{"formula": "Na3TaSe4", "sg": "I-42m", "case": "at 3 GPa", "xc": "hybrid DFT (HSE06)", "computed band gap [eV]": 3.09}
{"formula": "Zr2SnPtSe8", "sg": "P3m1", "case": "+2% biaxial strain in the (0001) plane", "xc": "rVV10", "remark": "without LO-TO splitting", "top optical phonon [cm⁻¹]": 230}
{"formula": "BaBiCuSe3", "sg": "P21/m", "xc": "DFT (r2SCAN)", "lowest optical phonon at the zone centre (negative if imaginary) [cm⁻¹]": 37.06}
{"formula": "ZnGa2SnN4", "sg": "I-42m", "xc": "DFT (PBEsol)", "remark": "doubtful", "mean electronic relative permittivity": 7.376, "mean lattice thermal conductivity at 300 K [W/(m K)]": 71.82, "lattice thermal conductivity across the c axis at 300 K [W/(m K)]": 73.50, "lattice thermal conductivity along the c axis at 300 K [W/(m K)]": 68.46, "mean lattice thermal conductivity at 300 K with a single isotope of each element [W/(m K)]": 84.48, "long-wavelength refractive index (mean over directions)": 2.716}
{"formula": "Ag3Cd2", "sg": "Immm", "xc": "r2SCAN+D3(BJ)", "density of states within about 0.2 eV of the Fermi level [states/eV per atom]": 0.263}
{"formula": "TaVIn", "sg": "Imma", "xc": "r2SCAN+SOC", "energy of formation [eV per atom]": 0.20}
{"formula": "Pb2Pd", "sg": "I4/mcm", "case": "keeping the PdIn2 lattice", "xc": "DFT (r2SCAN)", "lowest optical phonon at the zone centre (negative if imaginary) [cm⁻¹]": 65.21}
{"formula": "Al2AsB2PSb2", "sg": "C2", "xc": "PET-OMAD-S (machine-learned potential)", "elastic Debye temperature [K]": 399.0}
{"formula": "Ag2AlGd3", "sg": "P4/mmm", "xc": "DFT (r2SCAN)", "net moment [μB per atom]": 3.76}
{"formula": "rock-salt PbTe", "sg": "Fm-3m", "case": "+3.6% uniaxial strain along [111]", "xc": "DFT (r2SCAN)", "volume [Å³ per atom]": 35.3, "measured": "unstrained PbTe (Fm-3m): volume = 33.73 Å³/atom (diffraction)"}
{"formula": "zincblende Si0.5Ge0.5", "case": "(110) biaxial strain, ε∥ = +2%, ε⊥ = 0", "xc": "DFT (r2SCAN)", "mean distance to the nearest neighbour [Å]": 2.424, "shortest distance from Ge to its first shell of neighbours [Å]": 2.424, "longest distance from Ge to its first shell of neighbours [Å]": 2.442}
{"formula": "MgCdHg2Se4", "sg": "I-42m", "xc": "DFT (r2SCAN)", "computed band gap [eV]": 0.65}